Within HSE06, Cs2AgCoF6 (space group Fm-3m, cubic) is found to have a computed smallest direct band-gap energy Eg,dir of 4.51 eV. Within HSE06, BaSrNCl (space group P21/m, monoclinic) is found to have a computed smallest direct band-gap energy Eg,dir of 2.32 eV. Within r²SCAN, MgZnNF (space group R-3m, rhombohedral) is found to have a computed smallest direct band-gap energy Eg,dir of 1.27 eV. Ca2NbO3N (space group P212121, orthorhombic) was studied in HSE06, where its computed smallest direct band-gap energy Eg,dir equals 2.55 eV. Within HSE06, Cs2Po2O5 (space group Amm2, orthorhombic) is found to have a computed smallest direct band-gap energy Eg,dir of 2.14 eV, a crystal density of 6.20 g/cm^3 and a ΔE vs. competing phases of 59 meV/atom. Within HSE06, BeGa2O4 (space group Fd-3m) is found to have a computed smallest direct band-gap energy Eg,dir of 5.92 eV. Ag3SnF7 (space group Cm) was studied in HSE06, where its computed smallest direct band-gap energy Eg,dir equals 2.94 eV. Within HSE06, 12R-PbI2 is found to have a computed smallest direct band-gap energy Eg,dir of 2.92 eV. Experimentally, PbI2 (P-3m1) has a band gap of 2.5 eV (earlier measurements by other methods). NaY(O2)2 (space group Fddd, orthorhombic) was studied in HSE06, where its computed smallest direct band-gap energy Eg,dir equals 4.30 eV, its crystal density equals 3.90 g/cm^3 and its ΔE vs. competing phases equals 142 meV/atom. CuWO2(AsO4) (space group Pnma) was studied in HSE06, where its computed smallest direct band-gap energy Eg,dir equals 2.71 eV. LaInH6 (space group R-3, rhombohedral) was studied in r2SCANh, where its computed smallest direct band-gap energy Eg,dir equals 3.46 eV and its crystal density equals 5.09 g/cm^3. NiSc6Cl10 (space group P-1) was studied in HSE06, where its computed smallest direct band-gap energy Eg,dir equals 1.15 eV.